Calculated properties

* BiInSe2Te [R-3m]: HSE06+D3 theoretical smallest direct gap 1.211 eV
* orthorhombic Sc2S2Te [Immm, #71], (001)-plane biaxial strain: -1.5%: GLLB-SC theoretical smallest direct gap 2.299 eV
* trigonal W2S2SeTe [P3m1, #156], (0001)-plane biaxial strain: -1%: r2SCAN+D3(BJ) theoretical smallest direct gap 1.515 eV
* monoclinic Cu2GeS3 [Cc], +2.25% shear strain between [001] and [010]: HSE06 theoretical smallest direct gap 1.437 eV, energy relative to the unstrained cell 1.128 meV/atom, shear stress 0.887 GPa [measured: unstrained Cu2GeS3 (Cc): band gap = 1.65 eV (powder, 295 K, quantum-efficiency edge)]
* tetragonal Si3Ge7 [I-4m2, #119], uniaxial strain ε = +0.8% along [100]: HSE06 theoretical smallest direct gap 0.865 eV, energy relative to the unstrained cell 0.515 meV/atom, uniaxial stress, positive in tension 1.265 GPa
* tetragonal TiGeO4 [I41/amd, #141]: PBEsol theoretical smallest direct gap 2.821 eV
* orthorhombic hafnium titanium oxide (Hf3TiO8) [Pmmm, #47], pressure: 3 GPa: HSE06 theoretical smallest direct gap 3.202 eV
* monoclinic potassium thallium oxide (KTlO) [C2/m, #12], uniaxial [010] strain of -3.6%, laterally clamped: DD-PBE0 theoretical smallest direct gap 2.808 eV
* Hf3ZrO8 [Cmmm]: HSE06 theoretical smallest direct gap 5.111 eV
* monoclinic Ag2CdSnSe3Te [Cm, #8]: HSE12 theoretical smallest direct gap 0.986 eV
* trigonal magnesium cadmium zinc sulfide (Mg2CdZnS4) [P3m1, #156], (0001)-plane biaxial strain: -1.2%: GW (G0W0 from r2SCAN) theoretical smallest direct gap 3.297 eV
* CsPbBr3 [P4/mbm], -3% uniaxial strain along [100], other dimensions held: TASK theoretical smallest direct gap 3.087 eV
* Y2TeO6 [I-42m]: evGW@r2SCAN theoretical smallest direct gap 5.874 eV
* Cu4Hg2SiGeS4Se4 [P1], -2.4% biaxial strain in the (010) plane: r2SCAN theoretical smallest direct gap 0.290 eV
* cubic He [Im-3m, #229]: GW (G0W0 from PBEsol) theoretical smallest direct gap 27.83 eV
* ZnTiF6 [Fm-3m], at 8 GPa: LC-ωPBE theoretical smallest direct gap 12.16 eV